Calculated properties

* PbAl2O4 (Ama2): HSE06 with spin-orbit coupling fraction of the CBM spin texture along a single axis (HSE06) 100 %, HSE06 spin splitting at the conduction band minimum 124 meV, energy gap Eg from the HSE06 hybrid functional with spin–orbit interaction 4.58 eV, HSE06 spin splitting at the valence band maximum 1 meV, Rashba parameter at the conduction band minimum (HSE06) 0.75 eV Å, HSE06-calculated overall uniaxial share of spin polarisation at the conduction band edge 100 %
* Cs3Tl(TeO3)2 (Cm): HSE06 with spin-orbit coupling fraction of the CBM spin texture along a single axis (HSE06) 99 %, HSE06 spin splitting at the conduction band minimum 32 meV, energy gap Eg from the HSE06 hybrid functional with spin–orbit interaction 3.11 eV, proportion of spin along one axis at the top of the valence band (HSE06 functional) 57 %, HSE06 spin splitting at the valence band maximum 4 meV, Rashba parameter at the conduction band minimum (HSE06) 0.56 eV Å
* Tl2Se3(PF6)2 (P1): HSE06 with spin-orbit coupling fraction of the CBM spin texture along a single axis (HSE06) 100 %, HSE06-calculated overall uniaxial share of spin polarisation at the conduction band edge 100 %, valley splitting energy at the top of the valence band with the HSE06 hybrid functional 0.000 meV, Eg^dir − Eg (HSE06+SOC) 0.10 eV
* TlCdAsTe3 (R3m): HSE06 with spin-orbit coupling fraction of the CBM spin texture along a single axis (HSE06) 50 %, HSE06 spin splitting at the conduction band minimum 25 meV, energy gap Eg from the HSE06 hybrid functional with spin–orbit interaction 0.37 eV, HSE06 spin splitting at the valence band maximum 170 meV, Rashba parameter at the conduction band minimum (HSE06) 1.09 eV Å, HSE06-calculated overall uniaxial share of spin polarisation at the conduction band edge 50 %
* Ba4SbTe2F7 (R3m): HSE06 with spin-orbit coupling fraction of the CBM spin texture along a single axis (HSE06) 50 %, HSE06 spin splitting at the conduction band minimum 48 meV, energy gap Eg from the HSE06 hybrid functional with spin–orbit interaction 1.16 eV, HSE06 spin splitting at the valence band maximum 138 meV, Rashba parameter at the conduction band minimum (HSE06) 1.03 eV Å, HSE06-calculated overall uniaxial share of spin polarisation at the conduction band edge 50 %
* Hg3W7As2S12 (P1): HSE06 with spin-orbit coupling fraction of the CBM spin texture along a single axis (HSE06) 94 %, HSE06 spin splitting at the conduction band minimum 32 meV, energy gap Eg from the HSE06 hybrid functional with spin–orbit interaction 1.53 eV, HSE06 spin splitting at the valence band maximum 511 meV, Rashba parameter at the conduction band minimum (HSE06) 0.31 eV Å, HSE06-calculated overall uniaxial share of spin polarisation at the conduction band edge 94 %
* PbBiO2Br (Amm2): HSE06 with spin-orbit coupling fraction of the CBM spin texture along a single axis (HSE06) 55 %, HSE06 spin splitting at the conduction band minimum 63 meV, energy gap Eg from the HSE06 hybrid functional with spin–orbit interaction 2.63 eV, HSE06 spin splitting at the valence band maximum 66 meV, Rashba parameter at the conduction band minimum (HSE06) 0.92 eV Å, HSE06-calculated overall uniaxial share of spin polarisation at the conduction band edge 55 % [experiment: PbBiO2Br (alloy, I4/mmm): band gap = 2.47 eV (optical absorption edge)]
* Ag2SnTeI2 (R3m): HSE06 with spin-orbit coupling fraction of the CBM spin texture along a single axis (HSE06) 50 %, HSE06 spin splitting at the conduction band minimum 59 meV, energy gap Eg from the HSE06 hybrid functional with spin–orbit interaction 1.18 eV, HSE06 spin splitting at the valence band maximum 208 meV, Rashba parameter at the conduction band minimum (HSE06) 1.07 eV Å, HSE06-calculated overall uniaxial share of spin polarisation at the conduction band edge 50 %
* Bi2TeS2 (R3m): HSE06 with spin-orbit coupling fraction of the CBM spin texture along a single axis (HSE06) 50 %, HSE06 spin splitting at the conduction band minimum 310 meV, energy gap Eg from the HSE06 hybrid functional with spin–orbit interaction 0.22 eV, proportion of spin along one axis at the top of the valence band (HSE06 functional) 50 %, HSE06 spin splitting at the valence band maximum 145 meV, Rashba parameter at the conduction band minimum (HSE06) 4.03 eV Å
* Bi2CdZrO6 (R3): HSE06 with spin-orbit coupling fraction of the CBM spin texture along a single axis (HSE06) 95 %, HSE06 spin splitting at the conduction band minimum 293 meV, energy gap Eg from the HSE06 hybrid functional with spin–orbit interaction 3.83 eV, HSE06 spin splitting at the valence band maximum 21 meV, Rashba parameter at the conduction band minimum (HSE06) 1.13 eV Å, HSE06-calculated overall uniaxial share of spin polarisation at the conduction band edge 86 %
* In2Se3 (R3m): HSE06 with spin-orbit coupling fraction of the CBM spin texture along a single axis (HSE06) 50 %, HSE06 spin splitting at the conduction band minimum 0.000 meV, energy gap Eg from the HSE06 hybrid functional with spin–orbit interaction 1.38 eV, HSE06 spin splitting at the valence band maximum 15 meV, Rashba parameter at the conduction band minimum (HSE06) 0.09 eV Å, HSE06-calculated overall uniaxial share of spin polarisation at the conduction band edge 50 % [experiment: band gap = 1.25 eV (alpha (3R), rhombohedral layered, 300 K, scanning tunnelling spectroscopy)]
* Ag4PbSI4 (P3m1): HSE06 with spin-orbit coupling fraction of the CBM spin texture along a single axis (HSE06) 50 %, HSE06 spin splitting at the conduction band minimum 33 meV, energy gap Eg from the HSE06 hybrid functional with spin–orbit interaction 1.59 eV, HSE06 spin splitting at the valence band maximum 0.000 meV, Rashba parameter at the conduction band minimum (HSE06) 0.64 eV Å, HSE06 Rashba coefficient αR at the VBM 0.01 eV Å
* AgSnSeI (P3m1): HSE06 with spin-orbit coupling fraction of the CBM spin texture along a single axis (HSE06) 50 %, HSE06 spin splitting at the conduction band minimum 2 meV, energy gap Eg from the HSE06 hybrid functional with spin–orbit interaction 1.84 eV, HSE06 spin splitting at the valence band maximum 45 meV, Rashba parameter at the conduction band minimum (HSE06) 0.19 eV Å, HSE06-calculated overall uniaxial share of spin polarisation at the conduction band edge 50 %
* ordered AgGaTe0.5Se1.5 (C2): HSE06 with spin-orbit coupling fraction of the CBM spin texture along a single axis (HSE06) 68 %, HSE06 spin splitting at the conduction band minimum 0.000 meV, energy gap Eg from the HSE06 hybrid functional with spin–orbit interaction 1.38 eV, proportion of spin along one axis at the top of the valence band (HSE06 functional) 80 %, HSE06-calculated overall uniaxial share of spin polarisation at the conduction band edge 68 %, Eg^dir − Eg (HSE06+SOC) 0.01 eV
* TlGe3TeI5 (P3m1): HSE06 with spin-orbit coupling fraction of the CBM spin texture along a single axis (HSE06) 50 %, HSE06 spin splitting at the conduction band minimum 9 meV, conduction-band split-off energy (HSE06) 0.294 eV, energy gap Eg from the HSE06 hybrid functional with spin–orbit interaction 0.93 eV, proportion of spin along one axis at the top of the valence band (HSE06 functional) 50 %, HSE06 spin splitting at the valence band maximum 12 meV
* PbZrO3 (R3c): HSE06 with spin-orbit coupling fraction of the CBM spin texture along a single axis (HSE06) 71 %, HSE06 spin splitting at the conduction band minimum 16 meV, energy gap Eg from the HSE06 hybrid functional with spin–orbit interaction 3.85 eV, proportion of spin along one axis at the top of the valence band (HSE06 functional) 93 %, HSE06 spin splitting at the valence band maximum 8 meV, Rashba parameter at the conduction band minimum (HSE06) 0.36 eV Å